Computed values

According to r²SCAN+rVV10, VAsBr (P3m1) (+2% uniaxial strain parallel to [1$\bar{1}$00]) has a computed band gap of 0.00 eV.
At the DFT (r2SCAN) level, a freestanding sheet of SnSSe (uniaxial Δa/a$_{0}$ = +2.4%, with a the shortest lattice vector) shows a computed band gap of 1.17 eV.
According to DFT-LDA, TiSn$_{2}$S$_{2}$Se$_{4}$ (P3m1) (-1% uniaxial strain parallel to [11$\bar{2}$0]) has a computed band gap of 0.00 eV.
According to WC, monoclinic argentic oxide (ε$_{biax}$ = -0.8% in the (001) plane) (remark: doubtful) has a computed band gap of 0.00 eV. Measurements on unstrained AgO (monoclinic, P21/c) find a band gap of 0.7 eV.
At the HSE06+D3(BJ) level, Ga$_{2}$Al$_{2}$NP$_{3}$ (Pm) shows a computed band gap of 1.84 eV.
At the r²SCAN+D3(BJ) level, GaP (R-3m) (at 4 GPa) shows a computed band gap of 0.96 eV. Measurements on GaP (phase not stated) at ambient pressure find a band gap of 2.2 eV (probably indirect, optical absorption).
According to DFT (r2SCAN), Cr$_{3}$P (I$\bar{4}$) (ε$_{biax}$ = +1% in the (001) plane) (remark: doubtful) has a computed band gap of 0.00 eV.
According to DFT (r2SCAN), Cd2ZnTe3 (P3m1) (P3m1 order with 33% unlike pairs) has a computed band gap of 1.07 eV.
According to DFT (PBE), NaBiO$_{2}$ (P6$_{3}$/mmc) (at the lattice parameters of InBiO$_{2}$) has a computed band gap of 0.43 eV.
At the PBE0@PBE level, ordered In0.5Ga0.5AlO3 (R3, No. 146) (+2.4% (0001) biaxial strain, out-of-plane dimension fixed) shows a computed band gap of 4.86 eV.
At the PBEsol0 level, wurtzite zinc telluride shows a computed band gap of 3.03 eV. Experiment gives ZnTe (P63mc) a band gap of 2.3 eV (nanostructure, micro-photoluminescence of single nanowires at room temperature).
According to GLLB-SC, rhombohedral germanium(II) telluride (ε$_{biax}$ = +0.8% in the (0001) plane) has a computed band gap of 0.83 eV. Measurements on unstrained GeTe (distorted rock salt, R3m) find a band gap of 0.6 eV.
At the rev-vdW-DF2 level, AgLi$_{7}$O$_{4}$ (Cm) (at the lattice parameters of NaLi$_{7}$O$_{4}$) shows a computed band gap of 2.14 eV.
According to DFT (PBE), InAlN2 (Cm) has a computed band gap of 1.27 eV. When Al0.5In0.5N (alloy, wurtzite, P63mc) is measured, the optical gap is 2.56 eV (film, sputtered on sapphire, degenerate n-type 10^20-10^21 cm-3, Burstein-Moss shifted).
According to LDA (VWN), MgCoO$_{2}$ (R$\bar{3}$m) has a computed band gap of 0.00 eV.
At the GFN1-xTB (tight binding) level, Si$_{5}$GeN$_{8}$ (Cc) (shear strain of +6.75% between the [001] and [010] directions) shows a computed band gap of 3.88 eV.
At the DFT (PBEsol) level, InAlSe$_{3}$ (R$\bar{3}$c) (at 4 GPa) shows a computed band gap of 0.00 eV.
According to HSE06@PBE, strontium tin oxide (Pm$\bar{3}$m) (at 20 GPa) has a computed band gap of 4.55 eV. In the lab, SrSnO3 (Pnma) at ambient pressure shows a band gap of 4.0 eV (approximate value).
According to optB88-vdW, NaYF$_{2}$I$_{2}$ (R3m) (remark: doubtful: the gap is so narrow that the bands may be crossed or inverted) has a computed band gap of 0.08 eV.
According to hybrid DFT (HSE06), SnSi2O6 (C2) has a computed band gap of 5.22 eV.
At the DFT (PBE) level, Sr$_{2}$Zr$_{2}$Sb$_{3}$Cl$_{3}$ (Amm2) (at the lattice parameters of Sr$_{2}$Zr$_{2}$As$_{3}$Cl$_{3}$) shows a computed band gap of 0.00 eV.
According to DFT (PBE), ScAl$_{2}$BN$_{4}$ (Pm) (at the lattice parameters of GaAl$_{2}$BN$_{4}$) has a computed band gap of 3.17 eV.
According to mBJ, MgZn$_{2}$O$_{3}$ (Cm) has a computed band gap of 3.20 eV. Experiment gives MgZn2O3 (alloy, P63mc) a band gap of 3.99 eV (film, optical transmission).
According to HSE06@PBE, MgCd$_{3}$Zn$_{2}$S$_{6}$ (P3m1) has a computed band gap of 2.27 eV.